Simulation summary

1. TiNbB$_2$S$_2$ in No. 156: DFT-r2SCAN E$_f$ -1.09 eV/atom
2. monoclinic wolframite ScNbO$_4$: DFT-r2SCAN E$_f$ -3.37 eV/atom
3. Na$_2$S$_2$O$_3$ in No. 36: DFT-r2SCAN total magnetic moment per atom 0.00 μB/atom
4. hexagonal PtPb, (21$\bar{3}$0)-oriented surface: DFT-r2SCAN WF 4.29 eV
5. 30 nm of Ge with 1×10²⁰ cm⁻³ Ga on 1×10¹⁷ cm⁻³ P, after 55 s at 680 °C: VASP (r²SCAN) with the Fermi model active surface dopant concentration N$_s$ 10.0 10¹⁹ cm⁻³
6. hcp Pb in P63/mmc, (0001) surface: DFT-PBE surface formation energy 0.26 J m⁻² [lab value: Pb (fcc, Fm-3m): mean surface energy = 0.61 J/m² (best value, extrapolated to 0 K)]
7. CaPtAl4Si2 in R-3m: DFT-r2SCAN density ρ 4.24 g cm⁻³, formation energy with respect to competing phases -6 meV atom⁻¹, cohesive energy 4.53 eV/atom, density of states at the Fermi energy 0.25 per eV per atom
8. CaSm$_2$Pd$_2$ in No. 12: DFT-r2SCAN E$_f$ -0.67 eV/atom
9. HfVMoGa$_4$ in No. 119: DFT-r2SCAN E$_f$ -0.35 eV/atom
10. Ni2Ga3 in P-3m1: DFT-r2SCAN total magnetic moment per atom 0.00 μB/atom
11. Ba$_3$Sc$_2$O$_5$Cl$_2$ in No. 139: r²SCAN+rVV10 volume 17.9 Å^3/atom
12. HgTaF$_7$ in No. 63: DFT-HSE06 computed band-gap energy 5.55 eV
13. half-Heusler TaIrSn: DFT-r2SCAN computed direct band gap 1.86 eV [lab value: smallest direct gap = 2.4 eV (powder, diffuse reflectance)]
14. rock-salt LaN in No. 225, (100)-oriented surface: r²SCAN+rVV10 surface formation energy 0.78 J m⁻²
15. Si: silicon with 3 Si and 1 H added, in charge state +1, structure 714def: our DFT code (PBEsol) energy relative to the starting structure 0.00 eV
16. ZrTcP in No. 189, (11$\bar{2}$1)-oriented surface: RPBE RPBE activation energy for N$_2$ dissociation from the gas phase 0.40 eV, dissociation barrier of adsorbed N$_2$ (RPBE) 0.87 eV, RPBE transition-state energy for N$_2$ dissociation 0.40 eV, RPBE molecular adsorption energy of N$_2$ -0.48 eV, DFT-RPBE energy of side-by-side N$_2$ dissociation products -1.22 eV
17. PdPtSi3 in P63mc: DFT-r2SCAN volume 15.9 Å^3/atom
18. CsAuF$_6$ in No. 156: DD-r²SCANH with spin-orbit coupling E$_g$^dir − E$_g$ (DD-r2SCANH) 0.02 eV
19. CeRe$_2$ in No. 227, (110)-oriented surface: DFT-PBE WF 3.55 eV
20. γ-In$_2$S$_3$: r²SCAN+rVV10 computed band-gap energy 0.93 eV [lab value: In2S3 (γ, P-3m1): optical gap = 1.44 eV (300 K, Sb-doped, absorption)]
21. HfBe$_2$ in No. 191, (11$\bar{2}$0)-oriented surface: DFT-r2SCAN (remark: perhaps lowered by a distortion) surface formation energy 2.54 J m⁻²
22. Bi$_7$CdO$_6$Cl$_{11}$ in No. 2, (001)-oriented surface: DFT-r2SCAN semilocal ionization energy 7.75 eV, CBM depth below vacuum (semi-local functional) 5.70 eV
23. BiHgO$_2$Cl in No. 63: r²SCAN+rVV10 density ρ 8.81 g cm⁻³, formation energy with respect to competing phases 95 meV atom⁻¹, cohesive energy 3.05 eV/atom
24. Pt2InSn in P-6m2: DFT-PBEsol E$_f$ -0.55 eV/atom
25. ClV⁺ in 3C-SiC with side Sn and back Sn at (0, +2, −2)% strain: PBE spin-spin tensor axial zero-field splitting (ZFS) constant D 1485 MHz
26. LiTi2Ru3Si3 in Amm2, (011) surface: RPBE N adsorption energy (RPBE) -1.68 eV
27. Ca2Y3Au4 in I4/mmm: r²SCAN+rVV10 total magnetic moment per atom 0.00 μB/atom
28. GaAs:Be ([Be] = 10^16.2 cm⁻³, growth temperature 900 °C, anion share 0.6): our DFT code (r²SCAN) (remark: in holes, at the solubility limit) doping limit in cm⁻³ (log10) 20.77
29. SnSe, doped with 10^18.25 cm⁻³ Na, grown at 320 °C with anion share 1: our DFT code (r²SCAN) (remark: in holes, at the solubility limit) doping limit in cm⁻³ (log10) 19.99
30. PdAl$_{12}$ in No. 65, (171)-oriented surface: DFT-r2SCAN surface formation energy 0.95 J m⁻²
31. K$_2$Tl$_{10}$U$_3$O$_{15}$ in No. 12: DFT-r2SCAN total magnetic moment per atom 0.00 μB/atom
32. TlPb2Cl4F3 in C2/m: r²SCAN+rVV10 computed band-gap energy 2.69 eV